- orthorhombic Sr<sub>3</sub>Ir (Pnma, #62): r2SCAN magnetic moment per atom 0.00 μB/atom
- cubic AgAlCr<sub>4</sub>Se<sub>8</sub> (F-43m, #216): r2SCAN magnetic moment per atom 0.86 μB/atom
- hexagonal UHTe (P-6m2, #187): r2SCAN (remark: the magnetic order is undecided) magnetic moment per atom 1.00 μB/atom
- calcium-ferrite-type NaFeSnO<sub>4</sub>: r²SCAN+U magnetic moment per atom 0.00 μB/atom
- NbNi4Ag (F-43m): r2SCAN magnetic moment per atom 0.00 μB/atom
- Na4Mn5O12 (C2/c): r2SCAN magnetic moment per atom 0.71 μB/atom
- tetragonal Y<sub>2</sub>ZrN<sub>3</sub> (I4/mmm, #139): r2SCAN magnetic moment per atom 0.00 μB/atom
- CuBe2GaTe4 (I-42m): HSE06+D3 magnetic moment per atom 0.00 μB/atom
- monoclinic Sc<sub>5</sub>Se<sub>8</sub> (C2/m, #12): r2SCAN magnetic moment per atom 0.00 μB/atom
- trigonal Bi<sub>4</sub>Sb<sub>3</sub>Te (P-3m1, #164): r²SCAN+rVV10 magnetic moment per atom 0.00 μB/atom
- tetragonal In<sub>8</sub>Se (I4/mmm, #139): r²SCAN+rVV10 magnetic moment per atom 0.00 μB/atom
- half-Heusler MnNiSb (F-43m, #216): r2SCAN magnetic moment per atom 1.35 μB/atom [observed: saturation moment per atom 1.283 μB]
- hexagonal GdZnSi (P-6m2, #187): r2SCAN (remark: the magnetic order is undecided) magnetic moment per atom 2.46 μB/atom
- Ca2InTaO6 (P21/c): PBEsol magnetic moment per atom 0.00 μB/atom
- monoclinic Li<sub>2</sub>ThTe<sub>3</sub> (C2/m, #12): r²SCANh magnetic moment per atom 0.00 μB/atom
- tetragonal GaAlP<sub>2</sub> (P-4m2, #115): HSE06 magnetic moment per atom 0.00 μB/atom
- GaAl4Sb5 (Imm2): r2SCAN magnetic moment per atom 0.00 μB/atom
- MnGa2O4 (Imma): r2SCAN magnetic moment per atom 0.00 μB/atom
- BaTeS3 (Pnma): r²SCAN+rVV10 magnetic moment per atom 0.00 μB/atom
- orthorhombic NaCuZrS<sub>3</sub> (Cmcm, #63): r2SCAN magnetic moment per atom 0.00 μB/atom
- monoclinic Ce<sub>3</sub>Th<sub>4</sub>O<sub>14</sub> (C2/m, #12): r²SCAN+rVV10 magnetic moment per atom 0.00 μB/atom
- Y3IrGa3 (Cmcm): r2SCAN (remark: the magnetic order is undecided) magnetic moment per atom 0.06 μB/atom
- hexagonal GaAlSe<sub>2</sub> (P-6m2, #187): r²SCAN+rVV10 magnetic moment per atom 0.00 μB/atom
- cubic BaCd (Pm-3m, #221): r²SCAN+rVV10 magnetic moment per atom 0.00 μB/atom
- Bi3AsTe6 (R3m): rev-vdW-DF2 magnetic moment per atom 0.00 μB/atom
- tetragonal Pt<sub>5</sub>Ag (P4/mmm, #123): r2SCAN (remark: the magnetic order is undecided) magnetic moment per atom 0.12 μB/atom
- BaAl2Se2S2 (Cccm): r²SCAN+rVV10 magnetic moment per atom 0.00 μB/atom
- monoclinic Dy<sub>2</sub>CO (C2/c, #15): r2SCAN (remark: 4f moments left out) magnetic moment per atom 0.00 μB/atom
- Al2AsP (R3m): r2SCAN magnetic moment per atom 0.00 μB/atom
- tetragonal Mg<sub>4</sub>Hg<sub>3</sub>Ga (P4/mmm, #123): r²SCAN+rVV10 magnetic moment per atom 0.00 μB/atom
- La2YCo (Pnma): r2SCAN (remark: the magnetic order is undecided) magnetic moment per atom 0.00 μB/atom
- hexagonal LaHBr<sub>2</sub> (P6<sub>3</sub>/mmc, #194): r²SCAN+rVV10 magnetic moment per atom 0.00 μB/atom